triclinic In4NPAs2 [No. 1]; PET-OMat-S (machine-learned potential); arithmetic mean of the Voigt and Reuss shear moduli: 28.03 GPa; Hill-averaged Young's modulus: 72.61 GPa; maximum phonon frequency at Γ (simulation cell): 453.3 cm^-1; total energy minus that of the Pm configuration in which 62% of pairs are unlike: 5.513 meV/atom
tetragonal Ba2HfZrO6 [No. 123]; DFT (r2SCAN); arithmetic mean of the Voigt and Reuss shear moduli: 104.8 GPa; Hill-averaged Young's modulus: 260.1 GPa; elastic constant C11: 329.7 GPa; elastic constant C12: 86.03 GPa; elastic constant C13: 86.02 GPa
cubic Sc3GaC [No. 221], at the lattice parameters of Sc3SnC; PET-MAD-S 1.6 (machine-learned potential); arithmetic mean of the Voigt and Reuss shear moduli: 81.64 GPa; Hill-averaged Young's modulus: 185.7 GPa; elastic constant C11: 211.3 GPa; elastic constant C12: 22.50 GPa; elastic constant C44: 74.08 GPa; Voigt-Reuss-Hill Poisson ratio ν_VRH: 0.138
trigonal Al2PAs [No. 156]; GFN1-xTB (tight binding); arithmetic mean of the Voigt and Reuss shear moduli: 32.98 GPa; Hill-averaged Young's modulus: 85.26 GPa; elastic constant C11: 116.9 GPa; elastic constant C12: 51.93 GPa; elastic constant C13: 35.61 GPa; elastic constant C33: 137.2 GPa
orthorhombic TaSi [No. 65]; PET-OMAD-S (machine-learned potential); arithmetic mean of the Voigt and Reuss shear moduli: 69.12 GPa; Hill-averaged Young's modulus: 184.8 GPa; Voigt-Reuss-Hill Poisson ratio ν_VRH: 0.337; longitudinal sound speed in the polycrystalline material: 4.989 km/s; aggregate shear-wave velocity V_S: 2.476 km/s; θ_D from the mean sound velocity: 332.6 K
hexagonal HfTi3AlN3 [No. 187]; PET-OMat-S (machine-learned potential); arithmetic mean of the Voigt and Reuss shear moduli: 128.2 GPa; Hill-averaged Young's modulus: 312.4 GPa; elastic constant C11: 346.1 GPa; elastic constant C12: 99.89 GPa; elastic constant C13: 105.9 GPa; elastic constant C33: 348.1 GPa
orthorhombic TaNb3O8 [No. 47]; SevenNet-0 (machine-learned potential); arithmetic mean of the Voigt and Reuss shear moduli: 68.60 GPa; Hill-averaged Young's modulus: 186.4 GPa
antifluorite potassium monoxide; DFT (PBE); arithmetic mean of the Voigt and Reuss shear moduli: 15.33 GPa; Hill-averaged Young's modulus: 39.94 GPa; elastic constant C11: 73.25 GPa; elastic constant C12: 14.01 GPa; elastic constant C44: 9.54 GPa
cubic VPtSi [No. 216]; PET-OMat-S (machine-learned potential); arithmetic mean of the Voigt and Reuss shear moduli: 32.88 GPa; Hill-averaged Young's modulus: 92.61 GPa; elastic constant C11: 188.8 GPa; elastic constant C12: 158.3 GPa; elastic constant C44: 54.68 GPa; Voigt-Reuss-Hill Poisson ratio ν_VRH: 0.408
trigonal MgCdSe2 [No. 156]; DFT (PBEsol); arithmetic mean of the Voigt and Reuss shear moduli: 13.94 GPa; Hill-averaged Young's modulus: 38.33 GPa; elastic constant C11: 71.02 GPa; elastic constant C12: 44.47 GPa; elastic constant C13: 37.79 GPa
tetragonal Sc4AlN5 [No. 139]; SevenNet-l3i5 (machine-learned potential); arithmetic mean of the Voigt and Reuss shear moduli: 139.0 GPa; Hill-averaged Young's modulus: 341.0 GPa; elastic constant C11: 399.8 GPa; elastic constant C12: 103.8 GPa; elastic constant C13: 122.3 GPa; elastic constant C33: 372.6 GPa
trigonal CdZn3O4 [No. 156]; DFT (PBEsol); arithmetic mean of the Voigt and Reuss shear moduli: 30.85 GPa; Hill-averaged Young's modulus: 85.79 GPa; elastic constant C11: 169.8 GPa; elastic constant C12: 105.6 GPa; elastic constant C13: 104.0 GPa; elastic constant C33: 215.2 GPa
tetragonal Cd2MgTe3 [No. 119]; DFT (r2SCAN); arithmetic mean of the Voigt and Reuss shear moduli: 13.97 GPa; Hill-averaged Young's modulus: 37.49 GPa; elastic constant C11: 62.32 GPa; elastic constant C12: 22.84 GPa; elastic constant C13: 33.73 GPa
monoclinic Cd6Se3TeS2 [No. 3]; PET-OMat-S (machine-learned potential); arithmetic mean of the Voigt and Reuss shear moduli: 19.32 GPa; Hill-averaged Young's modulus: 51.16 GPa; Voigt-Reuss-Hill Poisson ratio ν_VRH: 0.324; longitudinal sound speed in the polycrystalline material: 3.572 km/s; aggregate shear-wave velocity V_S: 1.823 km/s; θ_D from the mean sound velocity: 204.6 K
monoclinic Be2Zn2STe3 [No. 8]; PET-OMAD-S (machine-learned potential); arithmetic mean of the Voigt and Reuss shear moduli: 32.70 GPa; Hill-averaged Young's modulus: 82.75 GPa
rhombohedral Zn2SeTe [No. 160]; PET-OMat-S (machine-learned potential); arithmetic mean of the Voigt and Reuss shear moduli: 23.06 GPa; Hill-averaged Young's modulus: 59.56 GPa; elastic constant C11: 83.88 GPa; elastic constant C12: 31.47 GPa; elastic constant C13: 26.76 GPa; elastic constant C33: 90.16 GPa
trigonal Zr2NbCN2 [No. 164]; PET-OMat-S (machine-learned potential); arithmetic mean of the Voigt and Reuss shear moduli: 149.2 GPa; Hill-averaged Young's modulus: 372.6 GPa; elastic constant C11: 438.9 GPa; elastic constant C12: 143.4 GPa; elastic constant C13: 165.1 GPa; elastic constant C33: 400.7 GPa
tetragonal Ba3Bi2O6 [No. 139], at the lattice parameters of Ba3In2O6; MACE-MPA-0 (machine-learned potential); arithmetic mean of the Voigt and Reuss shear moduli: 45.89 GPa; Hill-averaged Young's modulus: 119.8 GPa; elastic constant C11: 267.0 GPa; elastic constant C12: 38.45 GPa; elastic constant C13: 64.85 GPa; elastic constant C33: 113.1 GPa
cubic PdInAl [No. 216]; SevenNet-0 (machine-learned potential); arithmetic mean of the Voigt and Reuss shear moduli: 12.88 GPa; Hill-averaged Young's modulus: 36.89 GPa; elastic constant C11: 108.7 GPa; elastic constant C12: 82.02 GPa; elastic constant C44: 12.58 GPa; Voigt-Reuss-Hill Poisson ratio ν_VRH: 0.432
α-tantalum metal; MACE-MPA-0 (machine-learned potential); arithmetic mean of the Voigt and Reuss shear moduli: 34.28 GPa; Hill-averaged Young's modulus: 97.35 GPa; elastic constant C11: 240.6 GPa; elastic constant C12: 184.0 GPa; elastic constant C44: 38.96 GPa; Voigt-Reuss-Hill Poisson ratio ν_VRH: 0.420; vs observed: shear modulus 69 GPa (bcc (A2)), Young's modulus 190 GPa (wire, 0.08 mm diameter), C11 260.2 GPa (bcc, 298 K), C12 161 GPa (bcc), C44 82.5 GPa (single crystal), Poisson's ratio 0.35 (body-centered cubic)
Ga3Al2Sb4As [R3m]; PET-OMAD-S (machine-learned potential); arithmetic mean of the Voigt and Reuss shear moduli: 27.98 GPa; Hill-averaged Young's modulus: 71.04 GPa; elastic constant C11: 92.81 GPa; elastic constant C12: 32.03 GPa; elastic constant C13: 27.54 GPa; elastic constant C33: 102.7 GPa
SnSi2CGe2 [P3m1]; DFT (PBEsol); arithmetic mean of the Voigt and Reuss shear moduli: 57.53 GPa; Hill-averaged Young's modulus: 142.2 GPa; elastic constant C11: 172.6 GPa; elastic constant C12: 53.45 GPa; elastic constant C13: 37.91 GPa; elastic constant C33: 203.5 GPa
hexagonal cadmium(II) telluride, wurtzite starting geometry; bond-order (force field); arithmetic mean of the Voigt and Reuss shear moduli: 15.79 GPa; Hill-averaged Young's modulus: 41.47 GPa; elastic constant C11: 59.37 GPa; elastic constant C12: 27.84 GPa; elastic constant C13: 23.80 GPa; elastic constant C33: 63.43 GPa; vs observed: CdTe (F-43m): shear modulus 14 GPa (polycrystal, 298 K); CdTe (cubic, F-43m): Young's modulus 36.52 GPa
L12 Ni3Pt [Pm-3m]; EAM (force field); arithmetic mean of the Voigt and Reuss shear moduli: 70.12 GPa; Hill-averaged Young's modulus: 189.4 GPa; elastic constant C11: 263.0 GPa; elastic constant C12: 185.1 GPa; elastic constant C44: 103.9 GPa
tetragonal Pb2WMoO8 [No. 82]; PET-OMat-S (machine-learned potential); arithmetic mean of the Voigt and Reuss shear moduli: 22.95 GPa; Hill-averaged Young's modulus: 61.70 GPa; elastic constant C11: 100.1 GPa; elastic constant C12: 60.77 GPa; elastic constant C13: 47.71 GPa; elastic constant C33: 86.89 GPa
Sr6GaP5 [P63/mcm]; PET-OMAD-S (machine-learned potential); arithmetic mean of the Voigt and Reuss shear moduli: 22.74 GPa; Hill-averaged Young's modulus: 56.41 GPa; elastic constant C11: 66.80 GPa; elastic constant C12: 17.43 GPa; elastic constant C13: 21.55 GPa; elastic constant C33: 72.05 GPa
tetragonal MnFe2Co2Ni7 [No. 115]; MACE-MPA-0 (machine-learned potential); arithmetic mean of the Voigt and Reuss shear moduli: 99.99 GPa; Hill-averaged Young's modulus: 255.6 GPa; elastic constant C11: 282.4 GPa; elastic constant C12: 142.5 GPa; elastic constant C13: 150.8 GPa; elastic constant C33: 276.2 GPa
trigonal In2GaP3 [No. 156]; DFT (r2SCAN); arithmetic mean of the Voigt and Reuss shear moduli: 39.03 GPa; Hill-averaged Young's modulus: 99.31 GPa; elastic constant C11: 129.8 GPa; elastic constant C12: 45.22 GPa; elastic constant C13: 39.18 GPa
β-Y2Si2O7 [C2/m]; r2SCAN+rVV10; arithmetic mean of the Voigt and Reuss shear moduli: 61.43 GPa; Hill-averaged Young's modulus: 162.1 GPa; total energy with respect to the P21/m structure: -3.43 meV/atom; Voigt-Reuss-Hill Poisson ratio ν_VRH: 0.319; longitudinal sound speed in the polycrystalline material: 7.571 km/s; vs observed: shear modulus 65 GPa, Young's modulus 188 GPa (beta (type C), ceramic, 300 K, nanoindentation), Poisson's ratio 0.32
Hf2SnSe6 [Immm]; SevenNet-0 (machine-learned potential) (remark: doubtful: it relaxed to a cell whose proportions differ from the given one's by over 8%); arithmetic mean of the Voigt and Reuss shear moduli: 17.56 GPa; Hill-averaged Young's modulus: 49.07 GPa
In6P5N [P31m]; MACE-MPA-0 (machine-learned potential); arithmetic mean of the Voigt and Reuss shear moduli: 27.91 GPa; Hill-averaged Young's modulus: 74.09 GPa; elastic constant C11: 112.5 GPa; elastic constant C12: 59.23 GPa; elastic constant C13: 44.40 GPa; elastic constant C33: 121.9 GPa
cubic V6SnSb [No. 200]; PET-OMat-S (machine-learned potential); arithmetic mean of the Voigt and Reuss shear moduli: 46.83 GPa; Hill-averaged Young's modulus: 127.5 GPa; elastic constant C11: 226.2 GPa; elastic constant C12: 116.7 GPa; elastic constant C44: 42.18 GPa